Calculated properties

| formula | space group | system | experiment | method | calculated VBM–CBM gap [eV] |
|---|---|---|---|---|---|
| CuKH3 | I4/mmm | - | - | HSE06 | 1.12 |
| W2Cs3Br9 | P6_3/mmc | - | - | HSE06 | 1.81 |
| LiBePO4 | P6422 | - | - | r2SCAN+rVV10 | 6.30 |
| In8RhLa2 | P4/mmm | - | - | r²SCAN | 0.00 |
| SnBrF | P4/nmm | - | - | HSE06+D3 | 2.66 |
| CaLiTeI | P4/mmm | - | - | HSE06 | 2.99 |
| fluorite-type HgF2 | - | - | - | DD-r2SCANH with spin-orbit coupling | 4.07 |
| AlGeSbO6 | P312 | - | - | HSE06 | 3.48 |
| NaAsF6 | R-3 | - | - | HSE06 | 8.31 |
| Ga2GeI2 | I-4m2 | - | - | r2SCAN+rVV10 | 1.24 |
| TaSeS | P6_3mc | - | TaSeS (phase not stated): band gap 0 eV (a metal, no gap) | r2SCAN+D4 | 0.00 |
| Ir2BaP2 | P3_121 | - | - | HSE06 | 0.00 |
| Zn4NaN3 | R-3m | - | - | HSE06 | 0.66 |
| Ga2MgTe4 | I-4 | - | - | HSE06 | 2.25 |
| CuRbO | Cmcm | - | - | rev-vdW-DF2 | 1.09 |
| TlAsTe2 | R-3m | - | TlAsTe2 (amorphous): optical gap 0.62 eV (300 K) | HSE06+D3 | 0.20 |
| Cu3GaTe2I2 | P-4m2 | - | - | HSE06 | 1.22 |
| Cs2S3O6 | C2/c | - | - | HSE06 | 5.48 |
| SnGa2BaSe6 | P1 | - | SnGa2BaSe6 (trigonal, R3): band gap 1.95 eV | r²SCAN | 2.09 |
| TaZn2N3 | Cmc2_1 | - | TaZn2N3 (alloy, P63mc): band gap 2.4 eV (film, UV-Vis absorption) | HSE06 | 3.51 |
| 1T-HfS2 | P-3m1 | start: r²SCAN | band gap 2.0 eV (1T layered) | GW (G0W0@r2SCAN) | 2.19 |
| ZnTcSc2 | Fm-3m | - | - | r²SCAN | 0.00 |
| TaBaO2N | Ima2 | start: r²SCAN | TaBaO2N (cubic perovskite, Pm-3m): band gap 1.8 eV (powder, diffuse reflectance) | GW (G0W0@r2SCAN) | 2.52 |
| AuAsTe2 | P3m1 | - | - | HSE06 | 0.34 |